Simulation summary

Calculations on rutile VO2 [P42/mnm] (spins up-down-up-down) with BEEF-vdW (remark: doubtful) yield a largest single-site spin moment (m_max) of 0.621 Bohr magnetons and an energy with respect to the calculation started from parallel spins of 107.1 meV per V atom.
With AM05, we obtain for PbCoS2 [P4/nmm] (spins ferromagnetic) (remark: doubtful) a largest single-site spin moment (m_max) of 0.009 Bohr magnetons.
With HSE, we obtain for O6OsSr2Zn [#12] a largest single-site spin moment (m_max) of 1.395 Bohr magnetons.
Calculations on K2MnCl4Br2 [I4/mmm] (+1.2% uniaxial strain along [001]) with DFT-LDA yield a largest single-site spin moment (m_max) of 2.781 Bohr magnetons, a magnetocrystalline anisotropy energy (positive for an easy axis) of -0.044 meV atom⁻¹, a magnetocrystalline anisotropy constant K (K > 0 for an easy axis) of -0.269 MJ/m³ and a μ_orb of the most magnetic element of 0.000 Bohr magnetons.
With TM, we obtain for Mn5SeTe4 [I-4m2] (on the lattice of Cd5SeTe4) a largest single-site spin moment (m_max) of 4.455 Bohr magnetons.
Calculations on CrInPt2 [#123] with HSE yield a largest single-site spin moment (m_max) of 3.962 Bohr magnetons.
With WC, we obtain for CoMoO6Y2 [#148] (remark: not the ground state) a largest single-site spin moment (m_max) of 1.899 Bohr magnetons.
Calculations on layered lithium chromite [#166] (spin-polarized, FM) with PBEsol+U yield a largest single-site spin moment (m_max) of 3.005 Bohr magnetons. When LiCrO2 (R-3m) is measured, the ordered moment is 2.68 μB (for Cr, give or take 0.13).
Calculations on BaFeO6Sc2 [#148] with HSEsol yield a largest single-site spin moment (m_max) of 2.029 Bohr magnetons.
With DFT-LDA, we obtain for Ba2LaO6Ru [#2] a largest single-site spin moment (m_max) of 1.844 Bohr magnetons. When it is measured, the ordered moment is 1.96 μB (powder, for Ru, neutron diffraction).
With rVV10, we obtain for Ag2GeMnS4 [#82] (collinear up-up-down state) a largest single-site spin moment (m_max) of 4.110 Bohr magnetons and an energy relative to the solution from a ferromagnetic initial guess of -17.25 meV per Mn atom.
With HSE, we obtain for CaO4Pu [#166] a largest single-site spin moment (m_max) of 2.369 Bohr magnetons.
With sX-LDA, we obtain for Er3GaO [#221] a largest single-site spin moment (m_max) of 3.066 Bohr magnetons.
Calculations on Ca2CoTeO6 [P21/c] (spins ferromagnetic) with B3LYP yield a largest single-site spin moment (m_max) of 2.691 Bohr magnetons. In the lab, Ca2CoTeO6 (P21/c) shows an ordered moment of 2.37 μB (for Co, at 2.2 K, by neutron diffraction, on a powder).
With HSE12, we obtain for Cr2OTeCl2 [Pmmn] (at 1 GPa) a largest single-site spin moment (m_max) of 3.267 Bohr magnetons.
With DFT-LDA, we obtain for ClCoHO [#186] (↑↓↑↓ spin order) a largest single-site spin moment (m_max) of 2.600 Bohr magnetons and an energy relative to the state initialized with parallel spins of 1.133 meV per Co atom.
Calculations on AuCu3-type Al3Pu with HSE (remark: doubtful: the result may have an error that comes from the set-up or the analysis) yield a largest single-site spin moment (m_max) of 5.119 Bohr magnetons.
Calculations on Ag3Ni2F7 [I4/mmm] (at 16 GPa) with r²SCAN yield a largest single-site spin moment (m_max) of 1.768 Bohr magnetons.
Calculations on CsVCl3 [P63/mmc] (+1.5% biaxial strain in the (0001) plane) with PBEsol+U (remark: doubtful: the run may have ended in a false, metastable or unconverged electronic or spin state) yield a largest single-site spin moment (m_max) of 2.040 Bohr magnetons. Measurements on unstrained CsVCl3 (CsNiCl3 type, P63/mmc) find an ordered moment of 1.97 μB (for V).
With DFT-LDA, we obtain for CrFCl2 [Immm] a largest single-site spin moment (m_max) of 2.692 Bohr magnetons, a magnetocrystalline anisotropy energy (positive for an easy axis) of 0.017 meV atom⁻¹, a magnetocrystalline anisotropy constant K (K > 0 for an easy axis) of 0.148 MJ/m³ and a μ_orb of the most magnetic element of -0.045 Bohr magnetons.
With optB88-vdW, we obtain for CuO2Sn [#12] (remark: doubtful: the run may have ended in a false, metastable or unconverged electronic or spin state) a largest single-site spin moment (m_max) of 0.001 Bohr magnetons.
With r²SCAN, we obtain for O8Ti3V [#71] (under biaxial strain of -1.5% in the (100) plane) a largest single-site spin moment (m_max) of 0.977 Bohr magnetons, an E(ε) − E(0) of 6.030 meV atom⁻¹ and an avg. in-plane stress (+ = tension) of -6.009 GPa.
Calculations on La2Mn2O5 [#55] (under +1.5% shear between [001] and [010]) with HSE yield a largest single-site spin moment (m_max) of 3.988 Bohr magnetons.
With HISS, we obtain for O8TiVW2 [#65] (remark: not the ground state) a largest single-site spin moment (m_max) of 1.616 Bohr magnetons.